Q: What does DFT (PBEsol) give for In4Al2PAs5 [P3m1]?
A: The average volume per atom is 26 Å^3/atom.

Q: What does HSE06+D3(BJ) give for CH8N4O4Te [P-1]?
A: The calculated energy band gap is 4.5 eV.

Q: What does r2SCAN+SOC give for W6Cu7 [R-3m] (ε_[1-100] = +3%, uniaxial)?
A: The density of states within about 0.4 eV of the Fermi energy is 0.630 states/eV per atom.

Task: estimate the DFT (r2SCAN) result for infinite-layer LaNiO2 (ε_[001] = +1.6%, uniaxial).
Answer: average transverse strain -0.303 %

Task: estimate the DFT (r2SCAN) result for Ba2Co3P3 [Immm] (lattice fixed to that of Ba2Pd3P3).
Answer: net magnetic moment μ 0.5 μB/atom

Task: estimate the DFT (r2SCAN) result for PbMg2Se2Te [Immm] (ε_[001] = +0.75%, uniaxial).
Answer: directionally averaged hole effective mass (harmonic mean) 0.152 m₀, E_strained − E_unstrained 0.390 meV/atom and longitudinal stress in uniaxial tension (+) or compression (−) 0.662 GPa

Q: What does DFT (r2SCAN) give for HgZnSSe [R3m] (+3% biaxial strain in the (0001) plane)?
A: The minimum optical phonon frequency ω_min at the Γ point (imaginary modes negative) is 32.87 cm-1.

Q: What does PET-MAD-S 1.6+D3(BJ) (machine-learned potential) give for C3H12GaN [R3m] (at 6 gigapascals)?
A: The minimum optical phonon frequency ω_min at the Γ point (imaginary modes negative) is -235.0 cm-1.

Task: estimate the DFT (PBEsol) result for Sc2MnTiO6 [R3].
Answer: largest atomic spin magnetic moment 4.185 μ_B

Task: estimate the DFT-LDA result for BaInVF6 [P3m1] (up-up-down spin configuration).
Answer: net magnetic moment μ 0.1 μB/atom

Q: What does vdW-DF3-opt2 give for CaLa2Se3 [P-3m1]?
A: The calculated energy band gap is 0.0 eV.

Q: What does LAK give for Ti6PtAl2 [P-62m] (remark: doubtful: it includes the strain energy of another functional's geometry)?
A: The heat of formation is -0.5 eV per atom.

Task: estimate the DFT (PBEsol) result for Ti5In4Si [P4/mmm].
Answer: average volume per atom 18 Å^3/atom

Task: estimate the DFT (PBEsol) result for In2Au2Al3Sb7 [R3m] (lattice fixed to that of In2Ga2Al3Sb7).
Answer: density of states within about 0.4 eV of the Fermi energy 0.294 states/eV per atom

Q: What does hybrid DFT (HSE06) give for CuInSnTeSe3 [P1] (-2.4% uniaxial strain along [010])?
A: The calculated energy band gap is 1.2 eV.

Task: estimate the MACE-MPA-0 (machine-learned potential) result for FeIr3 [P63/mmc] (remark: not the ground state).
Answer: average volume per atom 14 Å^3/atom

Task: estimate the DFT (PBEsol) result for Mn3Pt [P-4m2] (+1.6% strain along the [100] axis, no transverse cell relaxation).
Answer: density of states within about 0.4 eV of the Fermi energy 1.071 states/eV per atom, largest atomic spin magnetic moment 2.709 μ_B, E_strained − E_unstrained 1.981 meV/atom and longitudinal stress in uniaxial tension (+) or compression (−) 3.327 GPa
Experiment gives unstrained Mn3Pt (phase not stated) an ordered moment of 3 μB (for Mn, 77 K, atomically ordered).

Task: estimate the DFT (PBEsol) result for Fe4IrPdGe2 [P-4m2].
Answer: average volume per atom 13 Å^3/atom

Q: What does DFT (r2SCAN) give for CdMnSe2 [R3m] (remark: not the ground state)?
A: The minimum optical phonon frequency ω_min at the Γ point (imaginary modes negative) is 43.11 cm-1.

Task: estimate the SevenNet-l3i5 (machine-learned potential) result for CrPt6Pb [P4/mmm].
Answer: average volume per atom 16 Å^3/atom

Q: What does PET-OMat-S (machine-learned potential) give for ZrP [P63/mmc]?
A: The average volume per atom is 19 Å^3/atom.
Measurements on ZrP (Fm-3m) find a volume of 18.30 Å³/atom (diffraction).

Task: estimate the PBEsol+U result for Sr3PbO4 [Pm-3m].
Answer: directionally averaged hole effective mass (harmonic mean) 0.161 m₀, shear modulus (VRH average) 54.20 GPa, Hill Young's modulus EH 137.0 GPa, single-crystal elastic constant C11 184.3 GPa and single-crystal elastic constant C12 52.61 GPa

Q: What does DFT (PBEsol) give for Mo6MnFeAl4C4 [Cm] (+2.4% strain along the [010] axis, no transverse cell relaxation)?
A: The net magnetic moment μ is 0.1 μB/atom.

Task: estimate the r2SCAN-L result for BaFeRhO6 [P312] (at 4.5 gigapascals) (remark: doubtful: the gap is so narrow that the bands may be crossed or inverted).
Answer: calculated energy band gap 0.1 eV

Q: What does mBEEF give for Co5Al4 [I4/mmm] (remark: doubtful)?
A: The density of states within about 0.2 eV of the Fermi energy is 0.502 states/eV per atom, the spin polarization near the Fermi level is -20.75 % and the largest atomic spin magnetic moment is 1.268 μ_B.

Task: estimate the DFT (r2SCAN) result for PbSnMgSe3 [Imm2] (remark: doubtful).
Answer: directionally averaged hole effective mass (harmonic mean) 0.301 m₀

Q: What does DFT (r2SCAN) give for TaMo7 [P4/mmm] (ε_[110] = -1.6%, uniaxial) (remark: doubtful)?
A: The density of states within about 0.2 eV of the Fermi energy is 0.473 states/eV per atom.

Task: estimate the DFT-LDA result for C10H8N2 [P21/c].
Answer: calculated direct band gap 2.866 eV

Q: What does DFT (PBEsol) give for cubic double perovskite strontium aluminum tantalate (remark: doubtful)?
A: The directionally averaged hole effective mass (harmonic mean) is 1.111 m₀.

Q: What does vdW-DF2 give for FrCu3S2 [P-3m1] (remark: doubtful: it relaxed to a cell whose proportions differ from the given one's by over 8%)?
A: The θD^el is 126.8 K.

Task: estimate the DFT (PBEsol) result for hcp copper.
Answer: B0 165 GPa
Experimentally, Cu (fcc, Fm-3m) has a bulk modulus of 137.3 GPa (300 K, resonant ultrasound spectroscopy).

Task: estimate the vdW-DF-cx result for Hf4Mo [C2/m] (remark: doubtful: it includes the strain energy of another functional's geometry).
Answer: relative energy vs. the R-3m polymorph 16.12 meV/atom